{"compound": "CaNi₂(O₂)(PO₄)₂", "space_group": "Fddd", "method": "r2SCAN+U", "magnetisation [T]": 0.09, "size of the spin polarisation at Fermi level [%]": 5, "lead of parallel spins over the best other order [meV per magnetic atom]": -22}
{"compound": "zinc-blende AlAs", "method": "HSE06 hybrid DFT", "calculated least direct gap [eV]": 2.93, "calculated band gap with spin-orbit coupling [eV]": 1.98, "measured": "smallest direct gap 2.95 eV (zincblende, 300 K), band gap 2.16 eV (298 K)"}
{"compound": "Y₄Ni₃Al", "space_group": "Pmm2", "method": "r2SCAN meta-GGA", "width of the hyperbolic range of photon energy [eV]": 0.00, "chroma C*": 3, "lightness L*": 80, "redness a*": 1, "yellowness b*": 2, "least plasma energy over polarisations [eV]": 1.61}
{"compound": "CuCr₂O₄", "space_group": "I4₁/amd", "method": "HSE06 hybrid DFT", "volume [Å³/atom]": 10.1, "measured": "volume 10.10 Å³/atom (293 K, diffraction)"}
{"compound": "Ni₆O₇", "space_group": "P-1", "method": "r2SCAN+U", "largest atomic moment [μB]": 1.66, "magnetisation [T]": 0.00, "lead of parallel spins over the best other order [meV per magnetic atom]": -53}
{"compound": "IrGa₂Si₂", "space_group": "C2/m", "method": "r2SCAN meta-GGA", "energy of formation [eV/atom]": -0.24}
{"compound": "Cd₃Te₂S", "space_group": "P3m1", "method": "phonons at Γ and the response to a field (r2SCAN+rVV10)", "static permittivity, as AMSET was given it": 10.6, "polar phonon's effective energy [meV]": 25}
{"compound": "YAlSe₃", "space_group": "Pm", "method": "ensemble Monte Carlo (on r2SCAN's valleys corrected by HSE06)", "electron mobility along the field by Monte Carlo [cm²/(V s)]": 86, "mean energy of electrons at 100 kV/cm [eV]": 0.067, "mean velocity of electrons over their first 50 nm at 100 kV/cm [10⁷ cm/s]": 0.723, "drift velocity of electrons at 100 kV/cm [10⁷ cm/s]": 0.75}
{"compound": "InGeS₃", "space_group": "R-3", "method": "r2SCAN+rVV10", "density [g/cm³]": 4.23, "energy above competing phases [meV/atom]": -8, "cohesive energy [eV/atom]": 3.76}
{"compound": "LaNiIn₄(150)", "space_group": "Cmcm", "system": "NSP calculation", "method": "r2SCAN+rVV10", "work function [eV]": 3.94}
{"compound": "Y3CuGeSe7", "space_group": "P63", "method": "strained cells' stresses (r2SCAN+rVV10)", "longitudinal modulus, as AMSET was given it [GPa]": 100}
{"compound": "Ga₂AlN₃", "space_group": "Imm2", "method": "a thermal average over PBEsol's bands (fitted to HSE06's, with spin-orbit coupling)", "remark": "not converged", "holes' conductivity mass on HSE06's bands [mₑ]": 1.444}
{"compound": "CuAl2-type Ta₂Ni(103)", "system": "NSP calculation", "method": "r2SCAN meta-GGA", "surface energy [J/m2]": 3.03}
{"compound": "Mn₃FeS₆", "space_group": "P1", "method": "r2SCAN meta-GGA", "bulk modulus [GPa]": 66}
{"compound": "Sr₂Hf₇O₁₆", "space_group": "R-3", "method": "Boltzmann equation in r2SCAN", "share of the lattice thermal conductivity that is tunnelling between modes at 300 K by the Boltzmann equation in r2SCAN [%]": 11.00, "ratio of the best direction's lattice thermal conductivity to the worst's at 300 K by the Boltzmann equation in r2SCAN": 1.22, "lattice thermal conductivity in its worst direction at 300 K by the Boltzmann equation in r2SCAN [W/(m K)]": 5.45, "mean width of the phonons, as a share of their frequency, at 300 K by the Boltzmann equation in r2SCAN [%]": 2.36, "mean lattice thermal conductivity at 300 K by the Boltzmann equation in r2SCAN [W/(m K)]": 5.84, "mean lattice thermal conductivity in r2SCAN at 300 K in grains of 20 nm [W/(m K)]": 2.47}
{"compound": "cubic Hf₃N₄", "space_group": "I-43d", "method": "r2SCAN+rVV10", "energy of formation [eV/atom]": -1.88}
{"compound": "AuSb2", "space_group": "Pa-3", "system": "wavelength: 633, thickness: 10", "method": "r2SCAN meta-GGA", "least plasma energy over polarisations [eV]": 4.86, "ratio of the second-greatest to the greatest of the three principal plasma energies": 1, "reflectance at 633 nm [%]": 63, "plasmonic quality −ε1/ε2 at 633 nm": 0.12, "lightness L*": 83, "redness a*": 2}
{"compound": "InTi₃N₂", "space_group": "P6₃/mmc", "method": "phonons alone in r2SCAN, at 300 K", "mean free path of electrons at 300 K in r2SCAN, with any correction for spin-orbit coupling [nm]": 2.7, "phonon-limited resistivity at 300 K in r2SCAN, with any correction for spin-orbit coupling [μΩ cm]": 76.73}
{"compound": "SnIrTe(100)", "space_group": "P2₁/c", "method": "r2SCAN+rVV10", "surface energy [J/m2]": 1.01}
{"compound": "CuGaGeS₄", "space_group": "I-4", "method": "HSE06 hybrid DFT", "calculated band gap [eV]": 2.08}
{"compound": "Ca₃NiMnO₆", "space_group": "R-3c", "method": "r2SCAN meta-GGA", "energy of formation [eV/atom]": -2.59}
{"compound": "Sm₃GaO₆", "space_group": "Cmc2₁", "method": "HSE06 hybrid DFT", "electronic permittivity": 3.75, "lowest optical vibration at Γ [cm⁻¹]": 72, "highest vibration at Γ, with the longitudinal shift [cm⁻¹]": 673}
{"compound": "ThHfN₂", "space_group": "R-3m", "method": "the bands' velocities (r2SCAN, with PBEsol's spin-orbit correction)", "plasma energy in r2SCAN, with any correction for spin-orbit coupling [eV]": 4.81}
{"compound": "Pt₆B", "space_group": "C2/c", "method": "phonons alone in r2SCAN, at 300 K", "mean free path of electrons at 300 K in r2SCAN [nm]": 6.2}